Calculated properties

Within r2SCAN+U, VBO₄ (#152) is found to have a formation energy of -2.43 eV per atom.
LaSI (Pbca) was studied in PBEsol ΔSCF, scaled to measurement, where its estimated energy of Ce³⁺'s lowest 4f-5d absorption equals 3.27 eV.
manganese cobalt iridium boride (Mn₃Co₁₂Ir₁₇B) (#156) was studied in r2SCAN, where its shear modulus equals 130 GPa and its Young's modulus equals 334 GPa.
The (0001) surface of BSe (P63mc) was studied in r2SCAN+rVV10, where its semilocal ionisation energy equals 4.77 eV and its semilocal electron affinity equals 2.89 eV.
Within band alignment in G0W0 (on r2SCAN's bands), the (20-1) surface of Tl2LaP2S7 (C2/m) is found to have an ionisation energy by G0W0 of 6.57 eV and an electron affinity by G0W0 of 2.84 eV.
Within r2SCAN, the (211) surface of PtBe (P213) is found to have a surface energy of 1.91 J/m².
potassium indium bromide (K₅In₄Br₉) (#139) was studied in r2SCAN+rVV10, where its bulk modulus equals 19 GPa.
Ta₄C₂As (#194) was studied in PBEsol, where its density equals 14.20 g/cm³, its energy above competing phases equals 23 meV/atom and its states at Fermi level equals 0.34 per eV per atom.
Within r2SCAN, a neutral V_Mg center in Mg₅Tl₂In₁₂Si₅Sb₂As₂P₂₀ (#5) (remark: unsure) is found to have a change of the net moment by a vacancy of 0.00 μB.
ThPt₅ intermetallic (#216) was studied in r2SCAN, where its formation energy equals -0.83 eV per atom.
KSrCa₃Co₈GaGe₇ (#129) was studied in r2SCAN+rVV10, where its formation energy equals -0.32 eV per atom.
Ag3VS4 (Pmc21) was studied in HSE06, where its calculated least direct gap equals 1.32 eV and its calculated band gap with spin-orbit coupling equals 1.32 eV.